First-principles data

formula  symmetry  system  functional  remark  result  measured
Zn6Ir  Fm-3m  -  PET-MAD-S 1.6 (machine-learned potential)  -  bulk modulus B 119 GPa  -
SnSb2Te4  R-3m  -1.2% biaxial strain in the (0001) plane  r²SCAN+rVV10  -  mean atomic volume 32 Å3/atom  unstrained SnSb2Te4 (R-3m): volume = 31.94 Å³/atom (diffraction)
Co2ScSi2  I4/mmm  -  LDA  -  formation energy per atom -0.9 eV atom⁻¹  -
Mg2SrSe3  Immm  -  r²SCAN+D3(BJ)  without LO-TO splitting  maximum zone-center phonon frequency (no LO-TO splitting) 254 1/cm  -
SrZrSi2O7  C2  on the lattice of SrZrGe2O7  HSE06  -  calculated smallest direct gap 6.122 eV  -
Ru3CaB2  P6/mmm  -  HSE06  doubtful: it includes the strain energy of another functional's geometry  formation energy per atom -0.3 eV atom⁻¹  -
AlCdAsSe  R3m  -  RPA@r²SCAN  -  formation energy per atom -0.7 eV atom⁻¹  -
TaMo4  P-1  -  PBEsol  -  density of states N(E) averaged over approximately E_F ± 0.4 eV 0.508 states/eV per atom  -